crystal & symmetry & case & method & remark & result & expt. \\
\hline
Fe$_{4}$CoPt$_{2}$Ni & R3m, rhombohedral & - & EAM (force field) & without LO-TO splitting & highest phonon wavenumber at q = 0 (without LO–TO splitting) 281 cm⁻¹ & - \\
InYAl$_{2}$N$_{4}$ & Cm, monoclinic & - & vdW-DF2 & - & ΔE$_{f}$ -1.2 eV atom⁻¹ & - \\
auricupride (AuCu$_{3}$) & - & +1.6% (001) biaxial strain, out-of-plane dimension fixed & PBEsol & - & mean density of states in a window of roughly ±0.2 eV centred on E$_{F}$ 0.294 states/eV per atom; energy relative to the unstrained structure 6.781 meV/atom; mean in-plane stress (negative in compression) 5.128 GPa & - \\
Ga4AlAs5 & I-4 & -2.4% biaxial strain in the (001) plane, other dimensions held & PET-OMat-S (machine-learned potential) & - & energy relative to the unstrained structure 12.70 meV/atom; mean in-plane stress (negative in compression) -3.756 GPa & - \\
ZrTaTi$_{2}$Si$_{4}$ & Pmmm, orthorhombic & - & PET-OMat-S (machine-learned potential) & - & ΔE$_{f}$ -0.4 eV atom⁻¹ & - \\
hafnium titanate & Pmma, orthorhombic & Pmma site ordering, fraction of unlike pairs = 0% & PBE & doubtful: it includes the strain energy of another functional's geometry & E − E(Pmn21 ordering) -4.578 meV/atom & - \\
Re$_{2}$SeTe$_{3}$ & P3m1, trigonal & - & rev-vdW-DF2 & - & theoretical density 9.446 g/cm^3; average nearest-neighbor distance 2.648 Å; lattice parameter a 3.585 Å; unit cell dimension c 13.18 Å; mean distance between the rhenium site and the 6 closest atoms 2.662 Å & - \\
K$_{4}$NaCl$_{5}$ & R$\bar{3}$m, rhombohedral & biaxially strained by +2.4% in the (0001) plane & PBE & - & strain perpendicular to the (0001) plane -2.181 % & - \\
zirconium disulfide & P$\bar{3}$m1, trigonal & -2.25% (0001) biaxial strain, out-of-plane dimension fixed & PBE+D3(BJ) & - & average nearest-neighbor distance 2.539 Å; shortest bond length from S to its first coordination sphere 2.539 Å; distance from sulfur to the furthest atom in its first coordination sphere 2.539 Å & - \\
BaCuHfO$_{4}$ & I4mm, tetragonal & external pressure of 8 GPa & PBEsol & - & average volume per atom 13 Å3/atom & - \\
Li$_{3}$Zn & Fm$\bar{3}$m, cubic & lattice parameters set to Li$_{3}$Au values & vdW-DF2 & - & bulk modulus 25 GPa & - \\
cubic boron arsenide & - & applied [001]–[110] shear of +3.38% & PBE0@PBE & - & computed VBM–CBM gap 2.2 eV & unstrained BAs (cubic (zinc blende), F-43m): band gap = 1.82 eV (single crystal, 300 K, UV-visible absorption) \\
LiCo$_{2}$S$_{4}$ & Fd$\bar{3}$m, cubic & - & LDA & - & average volume per atom 15 Å3/atom & - \\
HfNbO4 & P21, no. 4 & - & LDA & doubtful & mean density of states in a window of roughly ±0.4 eV centred on E$_{F}$ 0.393 states/eV per atom & - \\
titanium disulfide & - & sheet & PBEsol & - & electron affinity (EA) 6.1 eV & - \\
NaSb & P4/mmm & - & r²SCAN & - & bulk modulus 37 GPa & - \\